First-principles data

r2SCAN run on RbF·H2O (space group Pnma) finished: vib. free energy (50 K) = 150 meV/atom, vib. free energy (100 K) = 146 meV/atom, vib. free energy (200 K) = 131 meV/atom, vib. free energy (298 K) = 110 meV/atom, vib. free energy (600 K) = 13 meV/atom, vib. free energy (1000 K) = -160 meV/atom
r2SCAN run on MgAl3SiO6(BO3) (space group Pnma, no. 62) finished: u_rms(Mg) along a at 298 K = 0.068 Å, square root of the b-axis mean-square displacement of Mg at 298 K = 0.067 Å, square root of the c-axis mean-square displacement (MSD) of Mg at 298 K = 0.073 Å, u_rms(Al) along a at 298 K = 0.065 Å, square root of the b-axis mean-square displacement of Al at 298 K = 0.056 Å, square root of the c-axis mean-square displacement (MSD) of Al at 298 K = 0.056 Å
r2SCAN + spin-orbit coupling run on CuAuAl2Te4 (space group I-4, no. 82), electrons as charge carriers finished: thermopower at 600 K for a doping level of 1e+18 cm⁻³ = -328 uV/K, thermopower at 600 K for a doping level of 1e+19 cm⁻³ = -165 uV/K, thermopower at 600 K for a doping level of 1e+20 cm⁻³ = -135 uV/K
r2SCAN run on MgCd2S3 (space group Imm2) (remark: signs depend on the cell's orientation) finished: electronic contribution to the Pockels coefficient r13 = 1.57 pm/V, electronic contribution to the Pockels coefficient r51 = 1.58 pm/V, electronic contribution to the Pockels coefficient r42 = -1.57 pm/V, electronic contribution to the Pockels coefficient r23 = -1.57 pm/V, electronic contribution to the Pockels coefficient r33 = -0.02 pm/V
r2SCAN+rVV10 run on CuSe2O5 (space group C2/c, no. 15) (remark: without LO-TO splitting) finished: maximum zone-center phonon frequency (no LO-TO splitting) = 856 1/cm
r2SCAN run on YV6Ge6 (space group P6/mmm, no. 191) finished: (1/ρ)(dρ/dT) at 300 K = 0.39 % per K, electrical resistivity at 77 K = 4.0 μΩ-cm, resistivity of a 8 nm nanowire along the most favorable of the three axes at 300 K = 48 μΩ-cm, current-weighted electron mean free path at 300 K = 10 nm, transport relaxation time τtr (Drude model, 300 K) = 25 fs, Wiedemann–Franz electronic thermal conductivity at 300 K = 21 W/m-K
r2SCAN+rVV10 run on Cs2MoSe4 (space group Pnma, no. 62), at T = 300 K finished: lattice heat conductivity = 0.35 W/m-K, monoisotopic lattice thermal conductivity = 0.35 W/m-K, κL at 100 nm grain size = 0.31 W/m-K, lattice component of thermal diffusivity = 0.32 mm²/s, isochoric heat capacity Cv = 1.10 MJ/(m³ K), anharmonic phonon line width in % of frequency (heat-capacity-weighted average) = 4.5
r2SCAN + spin-orbit coupling run on inverse spinel MgGa2O4 (space group Imma, no. 74), holes in the valence band finished: thermopower at 900 K for a doping level of 1e+18 cm⁻³ = 869 uV/K, thermopower at 900 K for a doping level of 1e+19 cm⁻³ = 671 uV/K, thermopower at 900 K for a doping level of 1e+20 cm⁻³ = 474 uV/K, thermopower at 900 K for a doping level of 1e+21 cm⁻³ = 282 uV/K
r2SCAN + spin-orbit coupling run on CsSb(PO4)2 (space group P-3, no. 147), electrons as charge carriers finished: thermopower at 600 K for a doping level of 1e+18 cm⁻³ = -601 uV/K, thermopower at 600 K for a doping level of 1e+19 cm⁻³ = -403 uV/K, thermopower at 600 K for a doping level of 1e+20 cm⁻³ = -213 uV/K, thermopower at 600 K for a doping level of 1e+21 cm⁻³ = -52 uV/K
HSE06 + spin-orbit coupling run on CdZnTe2 (space group I-42d), electrons finished: maximum PF/τ at 900 K with a Seebeck coefficient of at least 100 μV/K in magnitude = 6.4 ×10¹⁰ W/(m K² s)
HSE06 run on M-fergusonite TmNbO4, electrons as charge carriers finished: thermopower at 900 K for a doping level of 1e+18 cm⁻³ = -816 uV/K, thermopower at 900 K for a doping level of 1e+19 cm⁻³ = -618 uV/K, thermopower at 900 K for a doping level of 1e+20 cm⁻³ = -420 uV/K, thermopower at 900 K for a doping level of 1e+21 cm⁻³ = -226 uV/K
r2SCAN run on AgCu2SbS4 (space group I-42m, no. 121), at T = 300 K finished: lattice heat conductivity = 1.6 W/m-K, monoisotopic lattice thermal conductivity = 1.6 W/m-K, κL at 100 nm grain size = 1.1 W/m-K, lattice component of thermal diffusivity = 0.85 mm²/s, isochoric heat capacity Cv = 1.84 MJ/(m³ K), anharmonic phonon line width in % of frequency (heat-capacity-weighted average) = 3.3
r2SCAN run on KCr5S8 (space group C2/m), at 300 K finished: median speed of heat-carrying phonons along the highest-κ direction = 2.2 km s⁻¹, median heat-carrier lifetime in the most thermally conductive direction = 4.2 ps
r2SCAN + spin-orbit coupling run on Mg2CdSeS2 (space group Cmc21, no. 36), electrons as charge carriers finished: largest ratio of power factor to scattering time at 300 K = 2.0 ×10¹⁰ W/(m K² s), largest ratio of power factor to scattering time at 600 K = 5.5 ×10¹⁰ W/(m K² s), largest ratio of power factor to scattering time at 900 K = 9.8 ×10¹⁰ W/(m K² s)
r2SCAN run on Mg3CrN4 (space group Pmn21, no. 31) finished: largest component of the Pockels tensor = 0.76 pm/V, largest EO figure of merit n³r = 9.07 pm/V, maximum electro-optic figure of merit n³r/ε (ε along the field) = 0.85 pm/V
r2SCAN + spin-orbit coupling run on BaGe2P2 (space group P42mc, no. 105), holes in the valence band (remark: The undoped crystal's own electrons and holes change the coefficient by 10 μV/K or more up to 10¹⁸ per cm³ at 900 K, and the second set's often at heavier doping and lower temperature too. Those values hang on the gap, and on giving electrons and holes the same relaxation time. r2SCAN usually makes a gap too narrow. HSE06 gives these bands a gap of 1.25 eV) finished: thermopower at 600 K for a doping level of 1e+18 cm⁻³ = 458 uV/K, thermopower at 600 K for a doping level of 1e+19 cm⁻³ = 266 uV/K, thermopower at 600 K for a doping level of 1e+20 cm⁻³ = 112 uV/K, thermopower at 600 K for a doping level of 1e+21 cm⁻³ = 69 uV/K
r2SCAN and r2SCAN+rVV10 run on AgP15 (space group P-1, no. 2) finished: ε_inf = 10.1, ionic part of the relative permittivity = 0.54, refractive index = 3.17, birefringence magnitude = 0.680, sub-bandgap reflectance = 0.271, electronic polarizability αe = 58.2 Å³ per formula unit
r2SCAN run on pyrochlore Ca2Ru2O7 finished: average vibrational frequency of the calcium atoms = 196 1/cm, average vibrational frequency of the ruthenium atoms = 248 1/cm, average vibrational frequency of the oxygen atoms = 416 1/cm
r2SCAN+rVV10 run on Cs2SnSe3 (space group C2/m, no. 12) finished: mean atomic volume = 39.3 Å³/atom; vs observed: volume = 41.20 Å³/atom (diffraction)
r2SCAN run on delafossite CuRhO2, at T = 600 K finished: percentage ratio of third-order to harmonic forces under classical thermal sampling = 21, percentage contribution of four-phonon processes to the scattering of heat-carrying phonons = 28, coherences' conductivity κC as a percentage of total lattice thermal conductivity = 0.00
HSE06 + spin-orbit coupling run on antiperovskite Rb3OBr, holes in the valence band finished: thermopower at 900 K for a doping level of 1e+18 cm⁻³ = 846 uV/K, thermopower at 900 K for a doping level of 1e+19 cm⁻³ = 648 uV/K, thermopower at 900 K for a doping level of 1e+20 cm⁻³ = 450 uV/K, thermopower at 900 K for a doping level of 1e+21 cm⁻³ = 253 uV/K
HSE06 + spin-orbit coupling run on ferroelectric LiNbO3 (space group R3c), electrons finished: thermopower at 600 K for a doping level of 1e+18 cm⁻³ = -814 uV/K, thermopower at 600 K for a doping level of 1e+19 cm⁻³ = -616 uV/K, thermopower at 600 K for a doping level of 1e+20 cm⁻³ = -418 uV/K, thermopower at 600 K for a doping level of 1e+21 cm⁻³ = -225 uV/K
r2SCAN+rVV10 run on NpI3 (space group Cmcm, no. 63) finished: rms vibrational amplitude of neptunium along a single axis at T = 0 K = 0.035 Å, rms vibrational amplitude of iodine along a single axis at T = 0 K = 0.043 Å
r2SCAN run on ZnBe2Se3 (space group Cc), at 300 K finished: lattice thermal conductivity κL in the a direction = 20 W/m-K, κph ∥ b = 18 W/m-K, lattice thermal conductivity along the c axis = 20 W/m-K